Calculated properties

formula	space group	system	expt.	method	remark	result
B6Sb5P	P31m, trigonal	sheared by +3% between the [11-20] and [0001] axes	-	DFT-LDA	-	theoretical smallest direct gap 1.136 eV
trigonal silver fulminate (AgNCO)	R-3	at 4 GPa	AgNCO (R-3) at ambient pressure: volume 16.27 Å³/atom (diffraction)	PET-OMat-S+D3(BJ) (machine-learned potential)	-	volume 14.6 Å³/atom
lanthanum nickel germanide LaNi2Ge2	I4/mmm, tetragonal	-	-	r2SCAN meta-GGA	without LO-TO splitting	highest zone-center phonon 235 cm-1
W-Ni compound WNi4	I4/m, tetragonal	uniaxial strain ε = +1.2% along [110]	-	PET-OMAD-S (machine-learned potential)	-	energy relative to the unstrained cell 1.097 meV/atom; uniaxial stress, positive in tension 2.602 GPa
Ti-Au-Ag compound Ti4AuAg	P4/mmm, tetragonal	-	-	GGA-PBEsol	-	elastic constant C33 166.7 GPa; elastic constant C44 88.72 GPa; Poisson's ratio (Hill average) 0.333; longitudinal speed of sound in a polycrystal 4.973 km/s; transverse speed of sound in a polycrystal 2.491 km/s; elastic Debye temperature 326.1 K
Ca2PtNiGe2	P-4m2	-	-	PET-OMat-S (machine-learned potential)	-	shear modulus (Hill average) 24.44 GPa; Young's modulus (Hill average) 64.18 GPa; elastic constant C11 98.13 GPa; elastic constant C12 19.33 GPa; elastic constant C13 50.31 GPa; elastic constant C33 80.54 GPa
Gd2Si2O7	C2/m, monoclinic	external pressure of 5 GPa	-	r2SCAN meta-GGA	-	lowest optical phonon at the zone centre (negative if imaginary) 70.72 cm⁻¹
cadmium lead tin sulfide CdPbSnS3	Pmn21, orthorhombic	-	-	HLE16	-	hole mass (harmonic mean over directions) 0.605 m_e
Zr-Zn compound Zr3Zn	Pmmm, orthorhombic	-	-	PET-OMat-S (machine-learned potential)	-	shear modulus (Hill average) 26.00 GPa; Young's modulus (Hill average) 70.78 GPa; Poisson's ratio (Hill average) 0.361; longitudinal speed of sound in a polycrystal 4.209 km/s; transverse speed of sound in a polycrystal 1.962 km/s; elastic Debye temperature 239.0 K
potassium thallium indium iodide K3Tl2InI6	Cm, monoclinic	-	-	HSE06 hybrid DFT	-	highest zone-centre vibration of the computed cell 104.8 cm⁻¹; energy of mixing from KTlI2 and KInI2 in the R3m structure -0.004 meV/atom
copper zinc lead sulfide Cu2ZnPbS4	I-42m, tetragonal	-	-	GGA-PBEsol	-	volume 20.2 Å³/atom
ordered InAs0.75Sb0.25	R3m, rhombohedral	-	-	r2SCAN50	-	theoretical band gap 1.74 eV
vanadium molybdenum carbide VMoC2	R3m, rhombohedral	-	-	HSE06 hybrid DFT	-	elastic constant C13 226.7 GPa; elastic constant C33 719.9 GPa; elastic constant C44 221.1 GPa; Poisson's ratio (Hill average) 0.238; longitudinal speed of sound in a polycrystal 9.453 km/s; transverse speed of sound in a polycrystal 5.542 km/s
ordered Sc0.8In0.2N	I4/m, tetragonal	-	-	GGA-PBEsol	without LO-TO splitting	highest zone-center phonon 549 cm-1
Sr3As2P	P-62m, hexagonal	-	-	r2SCAN+rVV10	-	volume 29.7 Å³/atom
Ba2Cd2Au4ZnAg	C222, orthorhombic	-	-	HSE06 hybrid DFT	-	formation energy -0.47 eV/atom
Fe-Al compound Fe7Al2	P-3m1, trigonal	+2.4% (0001) biaxial strain	-	r2SCAN+rVV10	-	density of states within about 0.2 eV of the Fermi level 0.499 states/eV per atom; spin polarisation near the Fermi level -39.77 %; largest spin moment on one atom 2.668 μB
davemaoite (CaSiO3)	Pm-3m, cubic	+3% (110) biaxial strain	-	r2SCAN meta-GGA	without LO-TO splitting	highest zone-center phonon 715 cm-1
K2MnI5Br	I4mm, tetragonal	-	-	GGA-PBEsol	-	volume 35.5 Å³/atom
Sn2Sb2Te2Se3	Cm	-	-	GGA-PBEsol	-	volume 29.1 Å³/atom
Ti-Bi compound Ti3Bi2	R-3m, rhombohedral	-	-	OFR2	-	formation energy -0.22 eV/atom
NbRu3Si4	R3	-	-	HISS	without LO-TO splitting	highest zone-center phonon 454 cm-1
scandium aluminum silicide Sc3AlSi2	Immm, orthorhombic	sheared by +1.12% between the [100] and [010] axes	-	r2SCAN meta-GGA	without LO-TO splitting	highest zone-center phonon 376 cm-1
Ti-Pt-Pd compound TiPt6Pd	P4/mmm, tetragonal	+1% (001) biaxial strain	-	r2SCAN meta-GGA	-	lowest optical phonon at the zone centre (negative if imaginary) 86.78 cm⁻¹